| Crystal | Symmetry | Case | Theory | Theoretical smallest direct gap [eV] | lab value |
|---|---|---|---|---|---|
| rutile tin dioxide | P4₂/mnm, no. 136 | 8 GPa | WC | 1.262 | SnO2 (P42/mnm) at ambient pressure: band gap 3.6 eV (300 K, optical) |
| CaCdZnO₃ | P3m1, no. 156 | -3% (0001) biaxial strain | RPBE | 0.750 | - |
| Bi₂PbHfO₆ | Pmm2, no. 25 | - | PBE0 | 2.787 | - |
| α-cesium tin iodide | - | [111] axis strained uniaxially by +2.4% | HSE06@PBE | 0.839 | - |
| wurtzite CdTe | P63mc | - | RPBE+D3 | 0.909 | CdTe (P63mc): band gap 1.47 eV (film, UV-Vis absorption) |
| Rb₂PbSnCl₆ | P4/mmm, no. 123 | - | HSE06@PBE | 1.937 | - |
| ordered InTe₀.₂₅Se₀.₂₅S₀.₅ | P3m1, no. 156 | +1% (0001) biaxial strain | HSE06 | 0.847 | - |
| ordered PbGeSeTe₀.₅S₀.₅ | Pm, no. 6 | - | HSE06@PBE | 0.822 | - |
| titanium dioxide (TiO₂) | P3₁21, no. 152 | 5 GPa | PBEsol0 | 6.040 | TiO2 (anatase, I41/amd) at ambient pressure: smallest direct gap 3.5 eV |
| HfSiGe₂ | P3m1, no. 156 | - | LAK | 0.259 | - |
| ordered ZnS₀.₅Se₀.₅ | P-4m2, no. 115 | -2.4% equibiaxial strain in (001), other strain components zero | PBEsol | 1.700 | - |
| TiSnS₃Se | P3m1, no. 156 | - | MS2 | 0.513 | - |
| CsKH2F4 | I422 | +2.4% biaxial strain in the (001) plane, other dimensions held | PBEsol | 6.446 | - |
| potassium hexafluoroarsenate (KAsF₆) | R-3, no. 148 | - | HSE06@PBE | 8.067 | - |
| nickel carbonate (NiCO₃) | R-3c, no. 167 | - | optB88-vdW | 1.569 | - |
| In₆P₄SbAs | C2, no. 5 | - | HSEsol | 0.602 | - |